RPBE predicts that N1 Ta2 (space group P-3m1) has a lattice constant a of 3.115 Å and a lattice constant c of 4.909 Å. As measured, it has a = 3.048, c = 4.918 Å (Mo2C type, pseudohexagonal).
GGA-PBEsol predicts that layered hexagonal (held flat) GaN with Mg on 33.3% of the cation sites and Nb on 16.7% of the cation sites (stress-free, one quasi-random Ga24Mg16Nb8N48 cell) (remark: not checked against measurements) has a lattice constant a of 3.472 Å and a lattice constant c of 4.443 Å.
r²SCAN gives NiAs-type IrSn (space group P63/mmc) a lattice constant a of 3.990 Å and a lattice constant c of 5.634 Å. Experimentally, it has a = 3.99, c = 5.57 Å (NiAs type (B8)).
r²SCAN predicts that ThCr2Si2-type ScCo2Si2 has a lattice constant a of 3.7463 Å and a lattice constant c of 9.5402 Å.
r2SCAN+rVV10 gives Sc-doped layered hexagonal AlN (33.3% of cation sites, layers held flat) (stress-free, Al32Sc16N48 SQS supercell, one configuration) a lattice constant a of 3.428 Å and a lattice constant c of 4.282 Å.
r2SCAN+rVV10 predicts that orthorhombic Pca2₁ HfO2 ((111) thin film under +1% biaxial strain) (remark: not checked against measurements) has a lattice constant a of 5.256 Å, a lattice constant b of 5.039 Å and a lattice constant c of 5.060 Å.
r²SCAN gives Al1 Au1 Ca1 (space group Pnma) (lattice parameters b < a < c) a lattice constant a of 7.287 Å, a lattice constant b of 4.512 Å and a lattice constant c of 7.754 Å. In the lab, it shows a = 7.282, b = 4.503, c = 7.789 Å (X-ray diffraction, on the paper's own axes).
GGA-PBEsol gives Si2 W1 (space group I4/mmm) (C11b phase, constant hydrostatic P = 8 GPa) a lattice constant a of 3.167 Å and a lattice constant c of 7.745 Å. Experimentally, Si2 W1 (tetragonal, I4/mmm) at ambient pressure has a = 3.212, c = 7.88 Å.
r2SCAN+rVV10 predicts that Zr-doped wurtzite AlN with Zr on 6.25% of cation sites and charge-compensating vacancies on 2.08% of cation sites ((0001) film, in-plane biaxial strain -2%, a single quasi-random Al44Zr3N48 configuration) (remark: not checked against measurements) has a lattice constant a of 3.086 Å and a lattice constant c of 5.025 Å.
r2SCAN+rVV10 predicts that anatase TiO2:N,F (1 N and 1 F at O sites, 8-formula-unit cell) (lowest arrangement found, stress-free, space group Cmm2, the ideal anatase cell's axes a ≤ b) (remark: not checked against measurements) has a lattice constant a of 3.780 Å, a lattice constant b of 3.809 Å, a lattice constant c of 9.530 Å and a volume per formula unit of 34.30 Å³.
r²SCAN gives Au2 Sc1 (space group I4/mmm) a lattice constant a of 3.542 Å and a lattice constant c of 8.755 Å. In experiments on it, a = 3.508, c = 8.725 Å (MoSi2 type).
DFT-LDA predicts that La-doped anatase TiO2 with 2 La substituting for Ti and 1 oxygen vacancy per 8 formula units (lowest-energy configuration found, zero stress, space group P1, axes of the ideal anatase cell with a ≤ b) (remark: not checked against measurements; the anatase cell is probably only metastable; the anatase cell is partly reconstructed) has a lattice constant a of 3.704 Å, a lattice constant b of 3.920 Å, a lattice constant c of 10.778 Å, a volume per formula unit of 38.45 Å³ and a largest deviation of a cell angle from 90° of 9.3 degrees.